Crystal & Symmetry & Case & Method & Remark & Result & expt. \\
\hline
orthorhombic CuAlF₄ & #65 & at 0.5 GPa & PBE+D3(BJ) & - & volume per atom 12.0 Å3/atom & - \\
tetragonal TaTiAl₂ & #139 & - & PBEsol & without LO-TO splitting & top zone-centre optical mode 324 cm⁻¹ & - \\
tetragonal Sc₃Y₂N₅ & #139 & - & PBEsol & - & elastic modulus C44 141.8 GPa; Poisson's ratio νH in the Hill approximation 0.199; polycrystalline longitudinal sound velocity 8.628 km/s; aggregate shear-wave velocity VS 5.290 km/s; θD from the mean sound velocity 748.5 K & - \\
β-nickel monoaluminide & - & [110] axis strained uniaxially by +1% & PET-OMat-S (machine-learned potential) & - & strain energy per atom 0.731 meV per atom; stress along the uniaxial loading direction (positive for tension) 1.945 GPa & - \\
tetragonal AgZn₂InSe₄ & #121 & - & PET-OMAD-S (machine-learned potential) & - & E_form -0.51 eV per atom & - \\
trigonal ordered Cd₀.₅Zn₀.₅S & #156 & - & PBE & - & volumetric mass density 4.355 g/cc; average nearest-neighbor distance ⟨dNN⟩ 2.412 Å; lattice parameter a 4.008 Å; unit-cell edge length c 6.630 Å; shortest interatomic distance involving Cd 2.523 Å & - \\
Mo2SSe3 & - & sheet, -1% uniaxial strain in its plane, at right angles to a shortest lattice vector & PBE & doubtful & E_vac − E_VBM 5.32 eV & - \\
orthorhombic WNb₆ & #69 & - & PET-OMat-S (machine-learned potential) & - & E_form 0.00 eV per atom & - \\
tetragonal Zr₂Ag & #139 & - & PBEsol & - & mean density of states in a window of roughly ±0.2 eV centred on EF 0.656 states/eV per atom; average Fermi velocity 4.104 10⁵ m/s; free-carrier plasma energy averaged over all directions 4.189 eV; in-plane Drude plasma frequency 4.005 eV; Drude ħω_p (c-axis component) 4.533 eV; direction-averaged ρλ 13.79 10⁻¹⁶ Ω m² & - \\
orthorhombic CaCdSSe & #25 & - & PET-OMat-S (machine-learned potential) & without LO-TO splitting & top zone-centre optical mode 271 cm⁻¹ & - \\
tetragonal BAlN₂ & #115 & - & GW (G0W0 from PBEsol) & - & computed minimum vertical band gap 4.526 eV & - \\
monoclinic In₂GeSiO₇ & #8 & - & HSE06@PBE & - & computed minimum vertical band gap 4.342 eV & - \\
HfSi5N8 & Pm & - & GFN1-xTB (tight binding) & without LO-TO splitting & top zone-centre optical mode 964 cm⁻¹ & - \\
monoclinic Au₉InSn₂ & #3 & (001) plane strained biaxially by +3.6%, remaining dimensions unchanged & WC & - & computed energy gap 0.00 eV & - \\
Ti2PdAu & Pmm2 & - & PBEsol & - & lattice parameter a 2.760 Å; lattice parameter b 4.618 Å; unit-cell edge length c 4.901 Å; volumetric mass density 10.61 g/cc; average nearest-neighbor distance ⟨dNN⟩ 2.757 Å; shortest Pd–X distance (X in the first shell) 2.757 Å & - \\
tetragonal SnO₂ (tin dioxide) & #137 & - & GW (G0W0 from LDA) & - & computed energy gap 1.61 eV & SnO2 (P42/mnm): band gap = 3.47 eV (298 K) \\
hexagonal CuScO₂ (copper scandium oxide) & #187 & - & PBEsol & - & lattice parameter a 3.624 Å; unit-cell edge length c 4.234 Å; volumetric mass density 4.844 g/cc; average nearest-neighbor distance ⟨dNN⟩ 2.092 Å; shortest Sc–X distance (X in the first shell) 2.092 Å; maximum distance from Sc to its first-shell neighbors 2.117 Å & - \\
tetragonal ordered AlAs₀.₅Sb₀.₅ & #123 & at 1 GPa & PBEsol & doubtful & average Fermi velocity 6.334 10⁵ m/s & - \\
PbZrO3 & P4mm & on the lattice of PbTiO3 & HSE03 & - & computed energy gap 2.91 eV & - \\
gray selenium (Se) & - & [112̄0] axis strained uniaxially by -0.75% & revPBE+D3 & - & volume per atom 27.0 Å3/atom & unstrained Se (P3121): volume = 26.10 Å³/atom (diffraction) \\
cubic ordered LiMg₀.₅Cd₀.₅ & #225 & - & MS2 & - & mean density of states in a window of roughly ±0.2 eV centred on EF 0.349 states/eV per atom; average Fermi velocity 9.923 10⁵ m/s & - \\
MgZn2S3 & Pmm2 & - & r2SCAN & - & volume per atom 20.6 Å3/atom & - \\
cubic BaSrHfTiO₆ & #216 & (001) in-plane biaxial strain of -1.5% & WC & - & strain energy per atom 7.806 meV per atom; half-trace of the in-plane stress tensor (compression negative) -6.268 GPa & - \\
orthorhombic InBAsP & #25 & - & PBE & - & lowest ω_opt(Γ) (< 0 if imaginary) 66.34 cm⁻¹ & - \\